DFT results

hybrid DFT (HSE06) run on trigonal CdZnSrF6 (space group P312) finished: calculated band gap = 6.5 eV
evGW0@r2SCAN run on tetragonal InO (space group I4/mmm) finished: calculated band gap = 1.6 eV
DD-RSH-CAM run on cubic Cs3SO4Cl (space group P-43m) finished: calculated band gap = 8.5 eV
HSE06+D3 run on monoclinic ZrHfS3Se (space group Pm), under uniaxial strain of +1% in the [001] direction finished: calculated band gap = 1.6 eV
vdW-DF3-opt2 run on rhombohedral Al4InN2P3 (space group R3m) finished: calculated band gap = 0.0 eV
PBEsol+DMFT run on LiNbSO6 (space group R3) finished: calculated band gap = 3.9 eV
DD-r2SCANH run on monoclinic TaInO4, [100], [010] shear strain component = +4.5% finished: calculated band gap = 6.2 eV
DFT-PBEsol run on orthorhombic CuCa2O3 (space group Immm) finished: calculated band gap = 0.0 eV; vs experimental value: band gap = 1.7 eV (electron spectroscopy)
r2SCAN+SOC run on Pd3Pt5B4 (space group Cm) finished: calculated band gap = 0.0 eV
hybrid DFT (HSE06) run on Ta4GeSi7 (space group Pmm2), on the lattice of W4GeSi7 finished: calculated band gap = 0.0 eV
BEEF-vdW run on monoclinic CoTe5 (space group P2/m), under an applied pressure of 3 GPa finished: calculated band gap = 0.0 eV
OFR2 run on trigonal ZrVS3Te (space group P3m1) finished: calculated band gap = 0.0 eV
TASK run on trigonal Al2SrC2 (space group P-3m1), biaxial ε∥ = -1%, (0001) plane finished: calculated band gap = 1.0 eV
DFT-PBEsol run on orthorhombic PtNiTa3 (space group Fmm2) (remark: doubtful: it relaxed to a cell whose proportions differ from the given one's by over 8%) finished: calculated band gap = 0.0 eV
hybrid DFT (HSE06) run on tetragonal Cu2SrGe2 (space group I4/mmm) finished: calculated band gap = 0.0 eV
hybrid DFT (HSE06) run on orthorhombic SnZnPbTe3 (space group Imm2) finished: calculated band gap = 0.0 eV
hybrid DFT (HSE06) run on monoclinic NbGaO4 (space group C2/m) finished: calculated band gap = 5.1 eV
HISS run on Cu2ZnGeTe4 (space group I-4), +0.5% biaxial strain in the (110) plane finished: calculated band gap = 1.0 eV
DFT-PBEsol run on Ga5N2As3 (space group R3m), at 3 GPa finished: calculated band gap = 0.0 eV
DFT (r2SCAN) run on trigonal PdKRbC2 (space group P3m1) finished: calculated band gap = 1.6 eV
HISS run on Mo6RhCu (space group Pm-3) finished: calculated band gap = 0.0 eV
HISS run on Ba3SrHf2S8 (space group C2) finished: calculated band gap = 4.3 eV
hybrid DFT (HSE06) run on rhombohedral Au6TeSe6 (space group R-3m) finished: calculated band gap = 0.0 eV
r2SCAN+rVV10 run on trigonal TlBaO6I (space group P312) finished: calculated band gap = 2.2 eV